* 2H-WS2 (space group P63/mmc), +2.25% shear strain between [0001] and [1-100]: AK13 calculated bandgap energy 1.53 eV; vs experimental value: unstrained WS2 (P63/mmc): band gap = 1.49 eV (scanning tunnelling spectroscopy)
* HfZr2S3Se3 (space group P3m1): DFT-LDA calculated bandgap energy 0.24 eV
* LuCoBN (space group P4/nmm), cell parameters taken from YCoBN: HSE06 hybrid DFT calculated bandgap energy 0.00 eV
* Sc2O2Se (space group P-3m1): r2SCAN meta-GGA calculated bandgap energy 1.46 eV
* epsilon-tantalum nitride (space group P-62m), (0001) in-plane biaxial strain of -0.8%: r²SCAN+D3(BJ)+SOC calculated bandgap energy 0.00 eV; vs experimental value: unstrained TaN (ε, hexagonal, P-62m): band gap = 0 eV (a metal, no gap)
* HfTiVN3 (space group Imm2): HSE06 hybrid DFT calculated bandgap energy 0.00 eV
* gallium (Ga) (space group Cmcm), at a pressure of 9 GPa: r2SCAN meta-GGA calculated bandgap energy 0.00 eV; vs experimental value: Ga (phase not stated) at ambient pressure: band gap = 0 eV (a metal, no gap)
* GaAsS3Se (space group P1): r2SCAN meta-GGA calculated bandgap energy 1.74 eV
* NaSbSe2 (space group R-3m): PBEsol+SOC calculated bandgap energy 0.53 eV; vs experimental value: NaSbSe2 (Fm-3m): band gap = 1.3 eV (298 K, approximate)
* Ge6SiC (space group P3m1), (0001) in-plane biaxial strain of -0.75%: HSE06 hybrid DFT calculated bandgap energy 0.00 eV
* LiTiRhPb (space group F-43m), at 5 GPa: DD-r²SCANH calculated bandgap energy 1.45 eV
* CsSnFBr2 (space group P21/m), at a pressure of 6 GPa: HSE06 hybrid DFT calculated bandgap energy 3.70 eV
* fcc aluminum, +2.25% [001]/[110] shear strain: HSE12s calculated bandgap energy 0.00 eV; vs experimental value: unstrained Al (Fm-3m): band gap = 0 eV (a metal, no gap)
* HfAu4Ag (space group C2/m): HSE06 hybrid DFT calculated bandgap energy 0.00 eV
* YGaO2S (space group P4mm): DFT (PBEsol) calculated bandgap energy 1.93 eV
* LaAuSe2 (space group Pnnm), (010) in-plane biaxial strain of -1.5%: HSE06 hybrid DFT calculated bandgap energy 2.19 eV
* BaCoS2O8 (space group C2/m): HISS calculated bandgap energy 6.43 eV
* Hg2ZnSeTe2 (space group Imm2), at a pressure of 1.5 GPa: HSE06 hybrid DFT calculated bandgap energy 0.44 eV
* CsLaCdTe3 (space group Cmcm): DD-r²SCANH calculated bandgap energy 3.04 eV
* LiKHgTe (space group F-43m): HSE06 hybrid DFT calculated bandgap energy 1.70 eV
* Mo2TaNbC4 (space group Pmm2), cell parameters taken from Ti2TaNbC4: r2SCAN meta-GGA calculated bandgap energy 0.00 eV
* TaPbSe2 (space group P-6m2): DFT-LDA calculated bandgap energy 0.00 eV; vs experimental value: band gap = 0 eV (a metal, no gap)
* LaRu2SiAs (space group I4mm), +1% (001) biaxial strain, out-of-plane dimension fixed: HSE06 hybrid DFT calculated bandgap energy 0.00 eV
* Fe6Al3VSi2 (space group Cmmm), under uniaxial strain of -0.8% in the [001] direction: SCAN+rVV10 calculated bandgap energy 0.00 eV
* GdSnN (space group P4/nmm): HSE06 hybrid DFT calculated bandgap energy 0.00 eV
* GeZr2S3Se3 (space group P3m1), (10-10) in-plane biaxial strain of -1.5%: HSE06 hybrid DFT calculated bandgap energy 0.50 eV
* LiPd2In (space group Fm-3m): HISS calculated bandgap energy 0.00 eV
* Sr2CN2ClBr (space group Cm): rSCAN calculated bandgap energy 4.62 eV
* Ge3SeTe2 (space group P3m1), (0001) in-plane biaxial strain of -1.2%: HSE06 hybrid DFT calculated bandgap energy 0.63 eV
* LaScTa2O8 (space group C2): r2SCAN meta-GGA calculated bandgap energy 4.16 eV
* Ag2AlGaO4 (space group P-6m2), periodic 2/2 multilayer: HSE06 hybrid DFT calculated bandgap energy 2.36 eV
* Mg2CdSe3 (space group Cc): DFT (PBEsol) calculated bandgap energy 1.80 eV